Calculated properties

With PBE, we obtain for orthorhombic HfIr3Rh3As4 [Amm2, no. 38] (+2% isotropic strain within the (100) plane) a cell parameter a of 3.637 angstrom, a unit cell dimension b of 7.460 angstrom, a c lattice constant of 13.07 angstrom, a calculated density of 12.77 g/cm3, a mean nearest-neighbour distance of 2.499 angstrom and a shortest center-to-vertex distance in the Ir coordination polyhedron of 2.403 angstrom.
With r2SCAN, we obtain for tetragonal LaNi2Sn2 [I4/mmm, no. 139] (under an applied pressure of 4 GPa) an atomic volume of 20.0 A^3/atom.
Calculations on cubic Ru5Cu3 [Im-3m, no. 229] (under an applied pressure of 8 GPa) with PBEsol yield an atomic volume of 12.5 A^3/atom.
Calculations on trigonal PdAuSn2 [P-3m1, no. 164] (under uniaxial strain of +1.5% in the [0001] direction, other dimensions fixed) with WC yield an electronic density of states near the Fermi level (within about 0.2 eV) of 0.384 states/eV per atom and an average Fermi velocity of 8.811 10⁵ m/s.
With PET-OMat-S (machine-learned potential), we obtain for tetragonal MnFeNi6 [P4/mmm, no. 123] a Voigt–Reuss–Hill shear modulus of 92.95 GPa, a modulus of elasticity (Hill average) of 236.1 GPa, a second-order elastic constant C11 of 243.8 GPa, a second-order elastic constant C12 of 134.1 GPa, a second-order elastic constant C13 of 135.4 GPa and a second-order elastic constant C33 of 244.0 GPa.
Calculations on trigonal magnesium phosphide (Mg3P2) [P-3m1, no. 164] (+0.5% isotropic strain within the (0001) plane) with PBEsol yield a min. optical phonon freq. at Γ (imag. as negative) of 159.0 1/cm, a mean electronic dielectric constant ε∞ of 9.338 and a n∞ (orientational average) of 3.056.
With rSCAN, we obtain for cubic mercury(I) iodide (HgI) [Pm-3m, no. 221] a calculated band gap of 0.00 eV. Experiment gives HgI (I4/mmm) a band gap of 2.37 eV (at 300 K, by optical absorption, on a single crystal).
Calculations on hexagonal PbHfSi3O9 [P-6c2, no. 188] with MACE-MPA-0 (machine-learned potential) yield a bulk modulus B of 99 GPa.